Calculated properties

Q: What does DFT (r2SCAN) give for tetragonal Sn (I4/mmm) (remark: without LO-TO splitting)?
A: The top zone-centre optical mode is 199 cm^-1.
Measurements on Sn (β-Sn, I41/amd) find a highest zone-centre phonon of 126.6 cm⁻¹ (Γ5 mode, zero-pressure value of fit to pressure data, Raman spectroscopy).

Task: estimate the PET-OMAD-S (machine-learned potential) result for a sheet of GeSSe (remark: without LO-TO splitting).
Answer: top zone-centre optical mode 364 cm^-1

Task: estimate the PET-MAD-S 1.6+D3(BJ) (machine-learned potential) result for a sheet of AlGa5Se6 (-1.5% biaxial strain in its plane) (remark: without LO-TO splitting).
Answer: top zone-centre optical mode 396 cm^-1

Q: What does PET-OMat-S (machine-learned potential) give for tetragonal Ag₂PdBr₄ (silver palladium bromide) (P4/mmm) (remark: without LO-TO splitting)?
A: The top zone-centre optical mode is 255 cm^-1.

Q: What does WC give for a two-dimensional crystal of CdBrI (-0.8% in-plane biaxial strain) (remark: without LO-TO splitting)?
A: The top zone-centre optical mode is 174 cm^-1.

Task: estimate the SevenNet-l3i5+D3(BJ) (machine-learned potential) result for Pb2SnTiO6 (Pmm2) (remark: without LO-TO splitting).
Answer: top zone-centre optical mode 703 cm^-1

Task: estimate the PET-OMat-S (machine-learned potential) result for tetragonal Co₂AgPd₂Si₅ (cobalt silver palladium silicide) (P4mm) (remark: without LO-TO splitting).
Answer: top zone-centre optical mode 346 cm^-1

Q: What does DFT (PBE) give for glaserite-type Cr₂NaK₃O₈ (remark: without LO-TO splitting)?
A: The top zone-centre optical mode is 959 cm^-1.
Measurements on it find a highest zone-centre phonon of 943.5 cm⁻¹ (powder, 297 K, infrared absorption).

Task: estimate the DFT (LDA) result for a sheet of WS2 (remark: without LO-TO splitting).
Answer: top zone-centre optical mode 443 cm^-1

Q: What does SevenNet-0+D3(BJ) (machine-learned potential) give for YAlO3 (R-3c) (remark: without LO-TO splitting)?
A: The top zone-centre optical mode is 758 cm^-1.

Q: What does SevenNet-l3i5 (machine-learned potential) give for cubic Sr₂PbNbO₆ (strontium lead niobium oxide) (Fm3̄m) (remark: without LO-TO splitting)?
A: The top zone-centre optical mode is 717 cm^-1.

Task: estimate the PBE+D3 result for trigonal Zn₃MgS₂Se₂ (P3m1) (-2.25% [0001] uniaxial strain) (remark: without LO-TO splitting).
Answer: top zone-centre optical mode 399 cm^-1

Q: What does PET-MAD-S 1.6 (machine-learned potential) give for α-Al2O3 (R-3c) (at 5 GPa) (remark: without LO-TO splitting)?
A: The top zone-centre optical mode is 765 cm^-1.
As measured, Al2O3 (corundum, R-3c) at ambient pressure has a highest zone-centre phonon of 751 cm⁻¹ (ceramic, Raman backscattering).

Task: estimate the DFT (PBE) result for hexagonal close-packed Rh (remark: without LO-TO splitting).
Answer: top zone-centre optical mode 238 cm^-1

Q: What does PET-OMat-S+D3(BJ) (machine-learned potential) give for CuPt-type In₀.₅Ga₀.₅P (remark: without LO-TO splitting)?
A: The top zone-centre optical mode is 354 cm^-1.
Experiment gives In0.5Ga0.5P (alloy, F-43m) a highest zone-centre phonon of 372 cm⁻¹ (infrared transmission).

Q: What does PET-OMAD-S (machine-learned potential) give for InGaPAs (P3m1) (+1.5% uniaxial strain along [0001]) (remark: without LO-TO splitting)?
A: The top zone-centre optical mode is 324 cm^-1.

Task: estimate the PET-OMat-S (machine-learned potential) result for tetragonal MnFe₆Co intermetallic (P4/mmm) (remark: without LO-TO splitting).
Answer: top zone-centre optical mode 313 cm^-1

Q: What does MACE-MPA-0+D3(BJ) (machine-learned potential) give for cubic Cu₃VSe₄ (copper vanadium selenide) (P4̄3m) (remark: without LO-TO splitting)?
A: The top zone-centre optical mode is 317 cm^-1.
Measurements on Cu3VSe4 (P-43m) find a highest zone-centre phonon of 343.3 cm⁻¹ (nanostructure, Raman).

Q: What does DFT (PBEsol) give for cubic HgSO₄ (F4̄3m) (remark: without LO-TO splitting)?
A: The top zone-centre optical mode is 1103 cm^-1.

Q: What does SevenNet-l3i5 (machine-learned potential) give for fluorite-type CoSi₂ (Fm3̄m) (remark: without LO-TO splitting)?
A: The top zone-centre optical mode is 300 cm^-1.

Q: What does PET-OMAD-S (machine-learned potential) give for orthorhombic ScGa₂AlN₄ (scandium gallium aluminum nitride) (Cmmm) (remark: without LO-TO splitting)?
A: The top zone-centre optical mode is 651 cm^-1.

Task: estimate the CHGNet 0.3.0 (machine-learned potential) result for orthorhombic Fe₂AsO₅ (Imma) (remark: without LO-TO splitting).
Answer: top zone-centre optical mode 796 cm^-1

Task: estimate the DFT (PBEsol) result for orthorhombic LiAlS₂ (lithium aluminum sulfide) (Pmmm) (remark: without LO-TO splitting).
Answer: top zone-centre optical mode 512 cm^-1

Q: What does MACE-MPA-0 (machine-learned potential) give for orthorhombic Ag₃Zn₃Ga₂ intermetallic (Amm2) (remark: without LO-TO splitting)?
A: The top zone-centre optical mode is 161 cm^-1.